CaCr₄S₈ (R-3m), spin-unpolarized by LDA -> calculated band-gap energy 0.00 eV
Ga₄N₂PAs (I-42m), +3% biaxial (110) strain at constant perpendicular cell length by vdW-DF-C09 -> calculated band-gap energy 0.00 eV
SrZrO3 (Pm-3m), on the lattice of SrRuO3 by HSEsol -> calculated band-gap energy 5.17 eV
Ta₂NbN₃ (P3), -2.4% strain along [11-20], no Poisson relaxation by r²SCAN -> calculated band-gap energy 0.00 eV
CoNi3Ge4 (R3) by LDA -> calculated band-gap energy 0.00 eV
ordered Si₀.₅Ge₀.₅ (R-3m), -2% [11-20] uniaxial strain by GLLB-SC -> calculated band-gap energy 0.39 eV; vs lab value: Si0.5Ge0.5 (alloy, amorphous): optical gap 1.43 eV (film, hydrogenated a-Si,Ge:H, about 50 at.% Ge, magnetron sputtered, Tauc plot)
ordered Zr₀.₅Ti₀.₅PdSn (P-4m2), 6 GPa by PW91 -> calculated band-gap energy 0.52 eV
ordered AlSe₀.₅S₀.₅ (R3m), under biaxial strain of +2.4% in the (0001) plane by PBE0 -> calculated band-gap energy 2.47 eV
InGaO₃ (Cm), -1.5% [010] uniaxial strain by PBE0@PBE -> calculated band-gap energy 3.72 eV; vs lab value: unstrained InGaO3 (β-Ga2O3 type, C2/m): band gap 3.3 eV (approximate)
FePI (Pmn21), +2% uniaxial strain along [010] by PBEsol+U -> calculated band-gap energy 0.64 eV
YGaAl₂N₄ (P-42m), -1% [001] uniaxial strain by LDA -> calculated band-gap energy 1.93 eV
ZrPtS₄, freestanding sheet, uniaxially strained in-plane by -2%, normal to a shortest lattice vector by GLLB-SC -> calculated band-gap energy 1.21 eV
ordered HgS₀.₅Te₀.₅ (P3m1), under biaxial strain of +2% in the (0001) plane by r²SCAN -> calculated band-gap energy 0.00 eV
WS2 (P63/mmc), +4.5% biaxial strain in the (0001) plane, other dimensions held by HSE06@PBE (remark: doubtful: the step to a band edge, which was taken from another method's bands, may not hold here) -> calculated band-gap energy 0.95 eV; vs lab value: unstrained WS2 (P63/mmc): band gap 1.4 eV (bulk, indirect)
VReS₄, freestanding sheet by PBE -> calculated band-gap energy 1.11 eV
ordered W₀.₂₅Mo₀.₇₅ (P2/m) by TPSS -> calculated band-gap energy 0.00 eV
Rb₂GeSe₃ (C2/m) by PBE0@PBE -> calculated band-gap energy 3.13 eV
MnCoPdNi (Pmm2) by WC -> calculated band-gap energy 0.00 eV
lead(II) titanate (Pm-3m) by HSE06 -> calculated band-gap energy 2.67 eV
Ga3AlO6 (Cm), +2% uniaxial strain along [010] by PBEsol+D3(BJ) -> calculated band-gap energy 2.60 eV; vs lab value: Al0.5Ga1.5O3 (alloy, monoclinic beta, C2/m): band gap 5.15 eV (film, XPS energy loss onset)
SnCdSe2 (R3m) by HSE06 -> calculated band-gap energy 1.17 eV
AlC6 (P6/mmm) by PBE -> calculated band-gap energy 0.00 eV
BaSrTi2O6 (Fm-3m) by PBEsol -> calculated band-gap energy 1.77 eV; vs lab value: Ba0.5Sr0.5TiO3 (alloy, Pm-3m): optical gap 3.2 eV (film, spin-coated at 8000 rpm on Si, annealed at 850 C, Tauc plot from reflectance)
LaBiAl₂O₆ (P4/mmm), lattice fixed to that of LaYAl₂O₆ by PBE -> calculated band-gap energy 3.02 eV
AgAuF4 (I4/mcm), -1% biaxial strain in the (001) plane by r²SCAN -> calculated band-gap energy 1.01 eV
PbGeAs₂ (R3m) by r2SCAN+rVV10 (remark: doubtful: so small a gap may close between the k-points) -> calculated band-gap energy 0.03 eV
Zr₂Nb₂CN₃ (I4/mmm), 10 GPa by PBEsol -> calculated band-gap energy 0.00 eV
PTeSbSe₂, freestanding sheet, lattice fixed to that of PTeAsSe₂ by PBE -> calculated band-gap energy 0.33 eV
WSSe (P-3m1) by vdW-DF-cx -> calculated band-gap energy 0.79 eV; vs lab value: WSSe (P3m1): optical gap 1.9 eV (film, 1 layer, 0 K, photoluminescence)
LaLuY₂O₆ (Pm), -1% [010] uniaxial strain by WC -> calculated band-gap energy 3.84 eV
CrAuO₂ (R-3m), 10 GPa by PBEsol -> calculated band-gap energy 0.30 eV
In3PAs2 (C2), C2 order with 50% unlike pairs by PBE0 -> calculated band-gap energy 1.30 eV; vs lab value: In3PAs2 (alloy, F-43m): band gap 0.7 eV (0 K, transmission edge and photoluminescence)